crystal & space group & system & functional & remark & result & observed \\
\hline
Au$_{5}$Ta & #65 & - & r²SCAN+rVV10 & - & density of states N(E) averaged over approximately E$_{F}$ ± 0.2 eV 0.661 states/eV per atom & - \\
PtRu$_{3}$Sc$_{2}$ & #166 & - & HSE06 & - & single-crystal elastic constant C33 324.2 GPa; single-crystal elastic constant C44 91.45 GPa; Poisson's ratio from the Hill-averaged bulk and shear moduli 0.340; longitudinal wave speed c$_{L}$ in a polycrystal 5.508 km s⁻¹; polycrystalline shear wave velocity 2.715 km s⁻¹; Debye temperature from elastic constants 357.9 K & - \\
Ba4Cu3Au & P-6m2 & - & PBEsol & - & density of states N(E) averaged over approximately E$_{F}$ ± 0.4 eV 0.762 states/eV per atom; isotropic shear modulus μ (Hill approximation) 8.43 GPa; Young's modulus (Voigt–Reuss–Hill average) 22.05 GPa; highest Gamma-point phonon wavenumber of the calculated cell 166.0 1/cm; excess enthalpy over a mechanical mixture of P63/mmc BaCu and P63/mmc BaAu -15.96 meV per atom; Poisson's ratio from the Hill-averaged bulk and shear moduli 0.308 & - \\
ZnCN$_{2}$ & #122 & P = 4 GPa & r²SCANh & - & calculated VBM–CBM gap 4.81 eV & ZnCN2 (I-42d) at ambient pressure: band gap = 4.32 eV (indirect gap) \\
ScAu5 & P-62m & - & PET-OMat-S (machine-learned potential) & - & isotropic shear modulus μ (Hill approximation) 21.36 GPa; Young's modulus (Voigt–Reuss–Hill average) 60.50 GPa; single-crystal elastic constant C11 157.3 GPa; single-crystal elastic constant C12 117.8 GPa; single-crystal elastic constant C13 94.89 GPa; single-crystal elastic constant C33 153.6 GPa & - \\
ScZrLa$_{2}$Ge$_{2}$ & #71 & P = 8 GPa & r2SCAN & - & density of states N(E) averaged over approximately E$_{F}$ ± 0.2 eV 1.096 states/eV per atom & - \\
Cl3 K1 Rb2 & #164 & - & PBEsol & - & static relative permittivity 5.3 & - \\
In$_{3}$Cu$_{3}$Pd$_{2}$ & #189 & in the unit cell of Pd$_{2}$Au$_{3}$In$_{3}$ & PBEsol & without LO-TO splitting & highest Γ-point phonon frequency 162 1/cm & - \\
Sn$_{3}$Si$_{5}$ & #160 & - & optB88-vdW & - & density of states N(E) averaged over approximately E$_{F}$ ± 0.2 eV 0.024 states/eV per atom & - \\
Nb$_{2}$HfSi$_{2}$C$_{5}$ & #156 & - & r2SCAN & without LO-TO splitting & highest Γ-point phonon frequency 786 1/cm & - \\
ZnTe & - & uniaxial [111] strain of +1.5% & bond-order (force field) & - & E$_{strain}$ 1.297 meV per atom; σ$_{uniaxial}$ (tensile > 0) 1.007 GPa & - \\
NbMo5PtAg & Pmm2 & - & r²SCAN+SOC & - & cell volume per atom 15.9 Å³ per atom & - \\